DFT results

MnFe<sub>2</sub>Co<sub>2</sub> intermetallic (Imm2, #44) by PBEsol (remark: doubtful) => mean atomic volume 10.3 Å³ per atom
InAlAsCl (R3m, #160) by optB88-vdW => mean atomic volume 29.6 Å³ per atom
NbW<sub>2</sub>C<sub>2</sub>N (P3m1, #156), (0001) biaxial strain, ε = +1% by PET-OMat-S (machine-learned potential) => mean atomic volume 11.0 Å³ per atom
TiCo intermetallic (Pm-3m, #221), (001) biaxial strain, ε = -4.5% by r2SCAN (remark: doubtful) => DOS near E<sub>F</sub> (about ±0.2 eV) 1.298 states/eV per atom, average v<sub>F</sub> 2.876 10⁵ m/s, strain energy per atom 161.7 meV per atom, average in-plane stress (σ<sub>xx</sub> + σ<sub>yy</sub>)/2 (tensile > 0) -2.602 GPa
calcium gallium tin oxide (CaGa<sub>2</sub>SnO<sub>6</sub>) (R-3, #148), at 3 GPa by PBE0@PBE => calculated band gap E<sub>g</sub> 5.78 eV
tungsten vanadium selenide (WVSe<sub>4</sub>) (P-6m2, #187) by LDA => magnetization M 0.12 μ_B/atom
WNb<sub>3</sub>Se<sub>7</sub>Te (P3m1, #156) by PBE+D3(BJ) => heat of formation -0.70 eV per atom
SiGe<sub>3</sub>C<sub>4</sub> (P-43m, #215), +1% uniaxial deformation along [001] by SevenNet-0 (machine-learned potential) => mean atomic volume 11.8 Å³ per atom
CuAu-ordered Ga<sub>2</sub>PAs by r2SCAN+D4 => mean atomic volume 21.2 Å³ per atom
scandium indium oxide (ScInO<sub>3</sub>) (R32, #155) by SevenNet-0 (machine-learned potential) => bulk modulus K 159 GPa
cubic tantalum monocarbide by WC => bulk modulus K 343 GPa; vs measured: bulk modulus = 283 GPa (rock salt, single crystal, from measured single-crystal elastic constants)
CdZnSSe (Pmm2), +2% biaxial strain in the (010) plane by PBE => cell parameter a 4.156 Å, cell parameter along the b axis 4.059 Å, c lattice constant 6.004 Å, mass per unit volume 4.736 g/cc, mean nearest-neighbour distance 2.486 Å, shortest bond length from Se to its first coordination sphere 2.494 Å
scheelite-type PbWO4 (I41/a) by HSE06@PBE => calculated band gap E<sub>g</sub> 4.46 eV; vs measured: band gap = 4.7 eV (thermoluminescence and photocurrent)
lead lanthanum titanium oxide (PbLa<sub>2</sub>TiO<sub>6</sub>) (R-3, #148) by r2SCAN => mean atomic volume 15.0 Å³ per atom
Ag<sub>3</sub>Cu<sub>3</sub>Pb<sub>2</sub> intermetallic (Pmm2, #25) by LDA => mass per unit volume 11.47 g/cc, mean nearest-neighbour distance 2.663 Å, cell parameter a 4.383 Å, cell parameter along the b axis 5.766 Å, c lattice constant 5.318 Å, average Pb-site bond length (12 nearest neighbors) 2.949 Å
diamond cubic Si (Fd-3m) by SevenNet-0 (machine-learned potential) => empirical-model Hv 7.718 GPa, polycrystalline longitudinal elastic wave velocity v<sub>l</sub> 8.522 km s⁻¹, polycrystalline transverse sound velocity 4.727 km s⁻¹, elastic-constant Debye temperature T<sub>D</sub> 573.8 K; vs measured: Knoop hardness = 1100 kgf/mm² (298 K), longitudinal speed of sound = 9 km/s (anisotropic), transverse speed of sound = 5.33 km/s, Debye temperature = 649 K (0 K, from elastic constants)
zinc zirconium hydride (ZnZrH<sub>6</sub>) (R-3m, #166) by PBEsol (remark: doubtful) => DOS near E<sub>F</sub> (about ±0.2 eV) 0.084 states/eV per atom
Sr3ZrIrO7 (I4mm) by PBEsol (remark: doubtful) => magnetization M 0.04 μ_B/atom
barium chromium antimonide (BaCrSb<sub>2</sub>) (I4/mmm, #139), -0.8% uniaxial deformation along [001] by PBEsol => cell parameter a 4.335 Å, c lattice constant 24.44 Å, mass per unit volume 6.261 g/cc, mean nearest-neighbour distance 2.986 Å, shortest bond length from Sb to its first coordination sphere 2.695 Å, maximum distance from Sb to its first-shell neighbors 3.065 Å
GaAl3O6 (R3), +3.6% shear strain between [11-20] and [0001] by PBEsol => calculated band gap E<sub>g</sub> 4.74 eV; vs measured: GaAl3O6 (alloy, R-3c): band gap = 7.88 eV (film, XPS energy-loss onset)
indium gallium aluminum nitride (In<sub>2</sub>GaAl<sub>3</sub>N<sub>6</sub>) (Cm, #8), +1.2% uniaxial deformation along [100] by PBEsol => mean atomic volume 12.2 Å³ per atom
WMoGe<sub>2</sub>Si<sub>2</sub> (Amm2, #38), (001) biaxial strain, ε = +1% by PBEsol (remark: doubtful) => DOS near E<sub>F</sub> (about ±0.2 eV) 0.148 states/eV per atom
lead zirconium tantalum selenide (PbZrTa<sub>2</sub>Se<sub>8</sub>) (Cm, #8) by r2SCAN (remark: doubtful: the gap is so narrow that the bands may be inverted) => conduction-band effective mass 0.37 mₑ
gallium(II) selenide, 2D form by r2SCAN => CBM depth below vacuum 3.58 eV